First-principles data

With PET-MAD-S 1.6 (machine-learned potential), we obtain for Hg1 Mg2 S1 Se2 (space group P3m1, no. 156) a volume of 26 A^3/atom. With DFT (r2SCAN), we obtain for C6 Mg1 N6 O6 Pb2 (space group R-3, no. 148) (remark: without LO-TO splitting) a highest-frequency Γ mode without LO–TO splitting of 1548 cm-1. Calculations on Al1 K3 P2 (space group Ibam, no. 72) (+2.4% (001) biaxial strain) with vdW-DF-cx yield a volume of 30 A^3/atom. In the lab, unstrained Al1 K3 P2 (P-1) shows a volume of 29.67 Å³/atom (diffraction). With DFT-PBEsol, we obtain for MgTlInSnS4 (space group I222) a maximum zone-centre vibrational frequency of the computational cell of 363.1 cm-1. Calculations on La2 P1 Te1 (space group P4/mmm, no. 123) (using the La2AsTe cell parameters) with HISS+SOC yield a density of states within about 0.2 eV of the Fermi energy of 0.290 states/eV per atom and an average electron speed at the Fermi level of 8.630 10⁵ m/s. With PET-OMAD-S (machine-learned potential), we obtain for Al1 Ti1 W2 (space group P42/mmc, no. 131) a lowest zone-center optical phonon frequency (negative if imaginary) of 91.01 cm-1. Calculations on Mo3RuN4 (space group P-3m1) with optB88-vdW yield a volume of 10 A^3/atom. With DFT-PBEsol, we obtain for In3 Mg1 Sr2 (space group Cm, no. 8) (remark: without LO-TO splitting) a highest-frequency Γ mode without LO–TO splitting of 236 cm-1. With HSE06+D3(BJ), we obtain for Cu1 F3 (space group C2/m, no. 12) (-2.4% (001) biaxial strain) a calculated band gap of 3.8 eV. Calculations on chalcopyrite LiInSe2 (space group I-42d) with DFT (r2SCAN) yield a volume of 26 A^3/atom. With r2SCAN+D3(BJ), we obtain for Ge1 Ti1 Zr1 (space group Ima2, no. 46) a volume of 18 A^3/atom. Calculations on Hf1 Pb2 (space group Cmcm, no. 63) with MACE-MPA-0 (machine-learned potential) (remark: without LO-TO splitting) yield a highest-frequency Γ mode without LO–TO splitting of 117 cm-1.